Simulation summary

Compound, Space group, Case, Theory, Remark, Result, observed
gallium nitride (GaN), -, "Ga-site vacancy neighboring a B-for-Ga substitution (V_{Ga}–B_{Ga}), N↑ − N↓ equivalent to 2 μB at q = +1 and 3 μB at q = 0", HSE06, the same atoms are lower as another defect; may be a broken-symmetry spin state; the spin is unsure, (0/1+) defect level above the top of the valence band 0.76 eV; (0/1+) defect level below the bottom of the conduction band 2.45 eV, -
elementary step RhCl2* + H* → RhCl* + HCl* on Al/Rh-terminated RhAl(110), -, -, RPBE//rev-vdW-DF2, this method puts whole depositions too far uphill, energy of reaction with all species adsorbed separately 1.36 eV, -
Ru(10-11) surface vacancy (hcp phase), -, "most stable termination, unreconstructed", RPBE, the same calculation in r2SCAN missed its lab check on pure metals' adatoms, migration barrier along [010] 1.00 eV; diffusion activation energy (formation + migration) along [010] 2.13 eV; energy barrier to migration at right angles to [010] 1.31 eV; E_act for diffusion across [010] (formation energy + hopping barrier) 2.45 eV, -
O vacancy near the interface of SiO2 on the polar faces of 4H-SiC, -, "3.1 Å from interface 1 on the amorphous SiO2 side, Si-face (0001) 4H-SiC/SiO2 interface, bonded to 2 Si atoms", HSE06, one site in one model; a metastable level; this method missed its lab check; includes rebonding, mass-weighted distortion ΔQ (+1/0) 11.3 amu^½ Å, -
"Si-N scission by HF with H3O⁺ (aqueous, H-rich nitride or polysilazane cluster model SiH(NH2)2-NHSiH3)", -, "3 additional explicit water molecules, 1 M preassociated etchant, associative pathway", ωB97M-V/C-PCM//B3LYP-D4, this method missed its lab check, Gibbs energy ΔG at 25 °C of the third intermediate (an adduct) referenced to infinitely separated reactants -149.9 kJ/mol; free energy of the Si–N bond-breaking transition state TS4 relative to the isolated reactants at 25 °C -131.1 kJ/mol; Gibbs free energy of the product complex relative to the separated reactants at 25 °C -155.9 kJ/mol, -
gaseous MgMe, -, name: methylmagnesium, ωB97X-D3(BJ), -, zero point energy (ZPE) 0.919 eV; harmonic wavenumber of the lowest-frequency vibration 505 cm⁻¹; highest harmonic frequency ω_max 3118 cm⁻¹, -
otherwise clean 1 ML Ge/Si(001)-(2×1), -, "reaction SnH2* → Sn* + H2(g) (elimination from an adsorbed fragment; the group's H leaves with one of its own H atoms) bridging the two atoms of one dimer (Ge and Ge), cell cross-section 2.36 nm² parallel to the surface", transition-state theory on RPBE//r²SCAN+rVV10, not checked against measurements; the surface rearranged as it relaxed, "lg(k/s⁻¹), path start → TS, at 400 °C 7.4; lg(k/s⁻¹), path start → TS, at 600 °C 8.7; lg(k/s⁻¹), path start → TS, at 800 °C 9.5; lg(k/s⁻¹), path start → TS, at 1000 °C 10.0", -
"the aqueous conversion of [Cu(C4H5NO4)(H2O)]⁻ (distorted T-shaped, singlet, ligand bound by 1 amine N and 1 carboxyl O) to [Cu(C4H5NO4)]⁻ (T-shaped, singlet, ligand bound by 1 amine N and 2 carboxyl O)", -, "balanced by liquid water; ligand, in any protonation state: iminodiacetate", r²SCAN-D4/SMD//B3LYP-D4 with no outer waters, not checked against measurements, standard Gibbs free energy change at 25 °C 0.3 kJ/mol, -
amorphous In-Ga-Zn-O (In:Ga:Zn = 10:1:1), -, "O atom (bonded to 3 In; 3.84 Å from the defect) at interstitial H (charge -1; as a hydroxyl; nearest metals In at 2.5 Å, In at 2.6 Å, In at 2.8 Å, In at 2.8 Å and Zn at 3.4 Å)", LAK on r²SCAN geometries, "such values missed their lab check; a learned potential made the glass; it may ionize in a larger cell; metals trap two of the electrons, and in HSE06 such forms are almost never as stable as charge +1", ¹⁷O quadrupolar coupling constant C_Q 4.34 MHz, -
LuGa3, Pm-3m, -, PBEsol, not checked against measurements, electron-phonon coupling constant λ 0.561; transport EPC constant λtr 0.563; logarithmically averaged phonon energy ħω_log 13.0 meV, "electron–phonon coupling constant = 0.55 (cubic AuCu3-type, single crystal, by McMillan's formula, specific heat with McMillan inversion)"
reaction VOCl3(g) + Si2H6(g) → VO(SiH3)Cl2(g) + SiH3Cl(g), -, -, transition-state theory with Eckart tunneling on ωB97M-V//ωB97X-D3(BJ), not checked against measurements, log10 of the ratio of reaction rate to collision rate at 100 °C in the high-pressure limit -24.2; log10 of the ratio of reaction rate to collision rate at 200 °C in the high-pressure limit -20.2; log10 of the ratio of reaction rate to collision rate at 300 °C in the high-pressure limit -17.6; log10 of the ratio of reaction rate to collision rate at 400 °C in the high-pressure limit -15.8, -
a-SiO2 slab carrying 1.4 free OH per nm² of surface, -, "etch step (*O)3Si(OH) + HF(g) → (*O)2SiF(OH) + *OH (HF breaking the Si-O back bond), initial d(Si-O) = 1.62, 1.64, 1.64, 1.66 Å at the reacting Si, 1.64 Å bond broken, cell area 1.45 nm²", r²SCAN+rVV10, "this method missed its lab check on barriers; a lower adsorbed state, with the proton already passed, may exist; one patch of a glass that a learned potential made; one site of one small amorphous model; the surface is metastable, as it has a lower form", activation barrier relative to the adsorbed reactants 1.06 eV, -
unsupported 8-cation-layer (011) slab cleaved from ferroelectric o-ZrO2 (Pca21), -, "polar axis: c, cell: 1x2 (76 Å²), adsorbates: OH⁻ (positive face) and H⁺ (negative face), pairs per cell: 1", r²SCAN+rVV10, not checked against measurements; sensitive to the arrangement of H; the k-mesh can miss a band edge, ionization energy at the positive polar face 6.43 eV; IE of the P⁻ face 6.52 eV; electron affinity of the positive polar surface 2.44 eV; electron affinity χ of the negatively poled surface 2.53 eV; calculated band-gap energy (counting any surface states) 3.98 eV, -
the gas-phase ion-pair formation e⁻ + Si(OMe)2(OiPr) → Si(OMe)2⁺ + OiPr⁻ + e⁻, -, -, ωB97M-V//ωB97X-D3(BJ), not checked against measurements, thermodynamic threshold (T = 0 K) 9.57 eV, -
V_O in a-Ga-Zn-O (Ga:Zn = 1:5), -, "structure 7, 150 atoms per cell, EF = EC, μ = ½E(O2)", r2SCAN, a learned potential made the glass; not checked against measurements, formation energy at the most stable site in charge state 0 2.85 eV, -
clean Si-Co-Si trilayer-terminated CoSi2(111), -, "surface Si atom (bonded to 3 Co and Si, and to O of the adsorbate; 0.1 Å above the adsorbate-free surface's top heavy atom) beside intact adsorbed Co(CO)3(NO), coverage 0.91 × 10¹⁴ cm⁻²", PBEsol ΔSCF on r²SCAN+rVV10 geometries, "its lab check passed, but had no case like this; at best metastable, as a reacted form is lower", Si 2p3/2 core-electron binding energy (CEBE) from EF on a scale anchored to one measured line 99.63 eV; Si 2p3/2 CLS relative to the substrate component 0.05 eV, -
"fluorinated wurtzite-type ZnO(10-10) (restructured, F-bearing) after a surface HF uptake of 1.5 molecules/nm²", -, simulation cell with a 1.34 nm² cross-section parallel to the surface, r²SCAN+rVV10, "a rebuilt layer, which a real surface needn't reach", average Bader charge on added F atoms coordinated to 2 Zn -0.74 e; average F–Zn distance for added F with 2 bonded Zn neighbours 1.918 Å, -
aqueous etch step in which acetic acid breaks the Si-O bond of the SiO2 model cluster Si(OH)2F-OSi(OH)3, -, "extra explicit waters: 3, etchant: 1 M, mechanism: associative", r²SCAN-D4/SMD//B3LYP-D4, this method missed its lab check; the change with temperature is unreliable, lg(k/s⁻¹) per bond from Eyring theory at 80 °C and c(etchant) = 1 mol/L 0.7, -
diffusion of the Al vacancy along the coincidence interface of Al-terminated θ-CuAl2(001) with Ti(0001), -, "3:15 interface supercell, azimuthal rotation 15°, misfit strain of 0.1% and -3.6% taken up by Ti", PBEsol, "the same calculation in r2SCAN missed its lab check; an idealized interface; metastable, as the host can rebuild around the defect; not relaxed in its magnetic state; the interface was relaxed in a higher electronic state", "migration barrier along [010] 1.20 eV; migration barrier along [-100] 1.20 eV; excess migration barrier over bulk for the easiest direction 0.67 eV; migration barrier in the easiest direction minus the bulk's, plus the segregation energy 0.19 eV", -
amorphous In-Ga-Zn-O (In:Ga:Zn = 4:2:3), -, "Zn atom (bonded to 4 O; to 5 O without the defect; 2.25 Å from the defect) at an O vacancy holding one H (charge +1; as H on metal; the missing O was bonded to 2 In and 2 Zn; nearest metals In at 2.0 Å, Zn at 2.2 Å, In at 2.3 Å, Zn at 2.6 Å and In at 3.4 Å)", r2SCAN, "not checked against measurements; a learned potential made the glass; without the cell's charged background, about 0.2 eV higher per unit of positive charge; with the core hole its sign may differ", Zn 1s XPS binding energy shift (initial-state approximation) referenced to the mean of all Zn sites in the defect-free film 0.27 eV; defect-induced initial-state shift in the Zn 1s binding energy of the same atom 0.49 eV, -
"Gd:ZrO2 in the antipolar Pbca phase, 6.25 cation% Gd, with compensating V_O on 1.56% of O sites", -, "Zr30Gd2O63 SQS supercell, one configuration, matched to the polar phase's (001) plane at -1% biaxial strain, own lowest-energy orientation", r2SCAN, not checked against measurements, energy relative to the polar orthorhombic Pca2_1 film -8.0 meV per formula unit, -
CH3NCH2 adsorbate on the silicon-terminated (112) face of tetragonal-phase MoSi2, -, -, detailed balance with unit sticking on RPBE//rev-vdW-DF2, the same calculation in rev-vdW-DF2 missed its lab check on binding energies, log10 of the desorption rate constant in s⁻¹ at 200 °C 9.7; log10 of the desorption rate constant in s⁻¹ at 300 °C 11.1; log10 of the desorption rate constant in s⁻¹ at 400 °C 12.0, -
a-HfO2 (6.7 OH/nm²), -, "reaction [C2H5O]* + HfI4 → I* + [C2H5O]HfI3 at a full inhibitor layer of ethanol (bound by EtOH + OH* → C2H5O* + H2O; 5.9 per nm²), less one molecule per cell,, at a gas pressure of 10 Pa, in a 1.19 nm² simulation cell", transition-state theory on rev-vdW-DF2//r²SCAN+rVV10, "not checked against measurements; a lower path may exist; from a constrained structure, not a true saddle; in the adsorbed product the ligand only bridges to the surface; one patch of a glass that a learned potential made; the top may be a constrained point on the way into the layer; with estimated vibrations", "log10 of the net rate per site in s⁻¹ at 150 °C, for this reaction in the absence of competing ones -3.6; log10 of the net rate per site in s⁻¹ at 250 °C, for this reaction in the absence of competing ones -3.3; log10 of the net rate per site in s⁻¹ at 350 °C, for this reaction in the absence of competing ones -3.1", -
the gas-phase dissociative electron attachment e⁻ + Al(vinyl)Cl → AlCl⁻ + C2H3, -, -, PBE0-D3(BJ)//ωB97X-D3(BJ), not checked against measurements, thermodynamic threshold (T = 0 K) 1.61 eV, -
boron phosphide (BP), "F-43m, cubic", anti-phase boundary on the (110) plane, LDA on r²SCAN geometries, not checked against measurements, fault energy per unit area 550 mJ/m², -
diamond cubic Si, Fd-3m, "Se on Si's site, charge +1, spin 1/2, about Td symmetry, nucleus: Si with 4 Si at 2.34 to 2.36 Å, 2.34 Å from the atom with the most spin, mean of 12 alike", PBEsol on HSE06 geometries, -, ∫(ρ↑ − ρ↓) dV over the atom's Voronoi cell 0.009 electrons, -
non-polar orthorhombic (Pbcn) HfO2 with Ta on 3.12% of the cation sites and N on 1.56% of the anion sites, -, "stress-free, one quasi-random Hf31TaO63N cell", r²SCAN+rVV10, -, average AIM (Bader) charge of Ta 2.92 e; average AIM (Bader) charge of Hf 2.74 e; average AIM (Bader) charge of O -1.37 e; average AIM (Bader) charge of N -1.63 e, -
bare Mo(110), -, "Ru atom (bonded to 7 C, and to Mo of the surface) of intact adsorbed tricarbonyl(2,3-dimethylbutadiene)ruthenium, coverage 0.89 per nm²", r²SCAN ΔSCF on r²SCAN+rVV10 geometries, "not checked against measurements; at best metastable, as a reacted form is lower; less sure for a transition metal in a compound", "core-level Ru 3d5/2 binding-energy shift (relative to Ru bonded to 7 C in gaseous Ru(dmbd)(CO)3, after adding the adsorbate-free surface's work function) -2.09 eV; initial-state part of the Ru 3d5/2 shift (relative to Ru bonded to 7 C in gaseous Ru(dmbd)(CO)3, after adding the adsorbate-free surface's work function) 0.42 eV; final-state (screening) part of the Ru 3d5/2 shift (relative to Ru bonded to 7 C in gaseous Ru(dmbd)(CO)3, after adding the adsorbate-free surface's work function) -2.51 eV", -
gaseous Al(iBu)3, -, name: triisobutylaluminium (TIBA), ωB97X-D3(BJ), -, Hirshfeld charge on Al 0.52 e; Hirshfeld charge on each isobutyl ligand -0.18 e, -
the gas-phase reaction BiMe2(NHtBu) → BiMe2 + NHtBu, -, -, a collision-limit estimate on ωB97M(2)//PBE0-D3(BJ), not checked against measurements, log10 of the upper-bound first-order rate constant (s⁻¹) in the high-pressure limit at 200 °C -4.6; log10 of the upper-bound first-order rate constant (s⁻¹) in the high-pressure limit at 300 °C -0.4; log10 of the upper-bound first-order rate constant (s⁻¹) in the high-pressure limit at 400 °C 2.6, -
fcc Cu(111)/Cu(111) interface with 7.5 × 10¹⁴ B atoms/cm² between the two sides, -, "stacking from bottom to top, close-packed rows parallel, leads aligned", r²SCAN + Landauer transport, this method missed its lab check on sharp joins of pure metals; an idealized interface, AR 0.353 fΩ m²; mean probability of electron backscattering at the interface 28.3 %; G/A (Landauer) 0.8004 ×10¹⁵ S/m², -
a-Al2O3 (7.2 OH/nm²), -, "reaction O-[C3H9Si]* + Ru(EtCp)2 → O-Ru(EtCp)* + [C3H9Si]EtCp (Ru(EtCp)2 = bis(ethylcyclopentadienyl)ruthenium) at a full inhibitor layer of (dimethylamino)trimethylsilane (bound by SiMe3(NMe2) + H* → SiC3H9* + C2H7N; 2.7 per nm²), cell footprint 1.11 nm²", HSE06-D3(BJ)//r²SCAN+rVV10, not checked against measurements; one patch of a glass that a learned potential made; the slab has a lower form, "reaction energy to the adsorbed products, relative to the separated reactants 3.50 eV; reaction energy from the separated reactants to the separated products 3.91 eV", -